DFT results

- Nb4SiC2P [P-6m2]: DFT-r2SCAN shear modulus μ 132 GPa, Young's modulus E 331 GPa, Poisson ratio (ν) 0.25, density ρ 6.84 g/cm3, bulk modulus −V(∂P/∂V) 224 GPa, elastic anisotropy (universal index) 0.68
- Ba2Ga3Al4Si [P-4m2]: DFT-r2SCAN shear modulus μ 40.3 GPa, Young's modulus E 97.9 GPa, Poisson ratio (ν) 0.21, density ρ 4.58 g/cm3, bulk modulus −V(∂P/∂V) 57.2 GPa, elastic anisotropy (universal index) 0.40
- CoPtSn4 [R-3m]: DFT-r2SCAN shear modulus μ 38.7 GPa, Young's modulus E 104 GPa, Poisson ratio (ν) 0.34, density ρ 9.66 g/cm3, bulk modulus −V(∂P/∂V) 107 GPa, elastic anisotropy (universal index) 0.10
- CrSi2 [I4/mmm]: DFT-r2SCAN shear modulus μ 191 GPa, Young's modulus E 442 GPa, Poisson ratio (ν) 0.16, density ρ 5.16 g/cm3, bulk modulus −V(∂P/∂V) 214 GPa, elastic anisotropy (universal index) 0.27 [experimental value: CrSi2 (P6222): shear modulus = 153.3 GPa (single crystal), Young's modulus = 354.6 GPa, Poisson's ratio = 0.18, density = 4.98 g/cm³ (300 K), bulk modulus = 172 GPa (single crystal)]
- ZrNbAg [P4/nmm]: DFT-r2SCAN shear modulus μ 44.6 GPa, Young's modulus E 120 GPa, Poisson ratio (ν) 0.35, density ρ 8.41 g/cm3, bulk modulus −V(∂P/∂V) 130 GPa, elastic anisotropy (universal index) 0.07
- Ca2Mg3Pt2Ga [Cm]: DFT-r2SCAN shear modulus μ 26.8 GPa, Young's modulus E 69.2 GPa, Poisson ratio (ν) 0.29, density ρ 5.86 g/cm3, bulk modulus −V(∂P/∂V) 54.0 GPa, elastic anisotropy (universal index) 0.65
- BaBi4O6Br2 [I4/mmm]: r2SCAN+rVV10 shear modulus μ 28.9 GPa, Young's modulus E 72.1 GPa, Poisson ratio (ν) 0.25, density ρ 8.03 g/cm3, bulk modulus −V(∂P/∂V) 37.1 GPa, elastic anisotropy (universal index) 1.9
- Ba2La4CuPtO10 [Cmmm]: DFT-r2SCAN shear modulus μ 53.1 GPa, Young's modulus E 139 GPa, Poisson ratio (ν) 0.31, density ρ 7.43 g/cm3, bulk modulus −V(∂P/∂V) 124 GPa, elastic anisotropy (universal index) 0.35